crystal	space group	case	functional	remark	result	lab value
C$_{12}$H$_{12}$Br$_{2}$Cl$_{2}$CuN$_{2}$	No. 2	+3% equibiaxial strain in (001), other strain components zero	HSE06+D3	-	calculated band gap 2.91 eV	-
C1 Ge4 Si1	No. 156	-	GAM	-	volume per atom 19.8 A^3/atom	-
Mo1 S8 Sn2 W1	No. 156	under uniaxial strain of -1.5% in the [1$\bar{1}$00] direction	rev-vdW-DF2	-	uniaxial stress (tension positive) -2.546 GPa	-
Au1 Ni8 Rh1 V2	No. 115	-	MACE-MPA-0 (machine-learned potential)	-	E$_{form}$ -0.07 eV/atom	-
Rb2 Sb1 Sc1 Te4	No. 10	-	GGA-PBEsol	-	shear modulus (VRH average) 17.63 GPa; polycrystalline Young's modulus (Hill) 44.37 GPa; Hill-averaged Poisson ratio 0.258; longitudinal sound speed in the polycrystalline material 3.268 km s⁻¹; polycrystalline shear wave velocity 1.865 km s⁻¹	-
strontium nickel niobate	No. 164	-	HSE03	-	maximum spin magnetic moment on a single atom 1.721 μ_B	-
chalcopyrite silver indium diselenide	-	-	WC	doubtful: it includes the strain energy of another functional's geometry	E$_{form}$ -0.37 eV/atom	formation enthalpy = -241.8 kJ/mol
Co2 Nb1 Ni1	No. 123	-	DFT-LDA	-	DOS within ~0.2 eV of E$_{F}$ 0.921 states/eV per atom; average v$_{F}$ 2.116 10⁵ m/s; degree of spin polarisation around E$_{F}$ -20.80 %; maximum spin magnetic moment on a single atom 0.249 μ_B	-
Pb3Hg3S4Te2	P3m1	-	B3PW91	-	calculated E$_{g}$ (direct) 0.561 eV	-
C$_{10}$H$_{12}$N$_{2}$	No. 9	1 GPa	SCAN+rVV10	doubtful: the cell isn't fully relaxed	volume per atom 7.9 A^3/atom	C10H12N2 (Cc) at ambient pressure: volume = 8.86 Å³/atom (100 K, diffraction)
rubidium lead trichloride	No. 167	-	HSE	-	average electron effective mass 0.48 mₑ	-
Hg2 S3 Sn4 Te3	No. 6	1 GPa	r²SCAN	-	volume per atom 29.1 A^3/atom	-
Ag1 C8 Cu1 N6	No. 8	-	DFT-LDA	doubtful: it includes the strain energy of another functional's geometry	E$_{form}$ 0.54 eV/atom	-
Al1 Pd5	No. 65	-	r2SCAN+SOC	doubtful: it includes the strain energy of another functional's geometry	E$_{form}$ -0.44 eV/atom	-
Ag3 Bi1 Se4	No. 121	-	r²SCAN	-	theoretical density 6.229 g/cm^3; average distance from each atom to its closest neighbor 2.625 Å; length of lattice vector a 6.105 Å; c-axis length 12.14 Å; mean distance d$_{avg}$ of the 4 nearest atoms from the Ag site 2.614 Å	-
Mg1 Pb5 Se2 Te4	No. 156	-	r²SCAN	-	calculated E$_{g}$ (direct) 1.242 eV	-
Cd5 Hg2 S6 Se1	No. 160	-	Stillinger-Weber (force field)	-	volume per atom 25.3 A^3/atom	-
S3 Si2	No. 162	-	HSE	doubtful: it includes the strain energy of another functional's geometry	E$_{form}$ -0.29 eV/atom	-
Co7 Ga3	No. 12	-	HSE	doubtful	E$_{form}$ -0.27 eV/atom	-
Mg2BeS2Te	Cmc21	-	GGA-PBEsol	-	hole effective mass (harmonic mean over directions) 0.592 mₑ	-
ZrFe5B2	Immm	spins ferromagnetic	TM	-	magnetic moment per atom 1.22 μB per atom	-
Au4 Li2 Y1	No. 139	-	GGA-PBEsol	-	volume per atom 17.9 A^3/atom	-
Be4 Cd1 S3 Te2	No. 44	-	HSE	-	length of lattice vector a 3.732 Å; lattice constant b 3.788 Å; c-axis length 27.32 Å; theoretical density 4.299 g/cm^3; average distance from each atom to its closest neighbor 2.252 Å; minimum first-shell distance around Cd 2.526 Å	-
C8H8N18O8	P-1	+2% biaxial strain in the (001) plane, other dimensions held	PBE0	-	calculated band gap 3.78 eV	-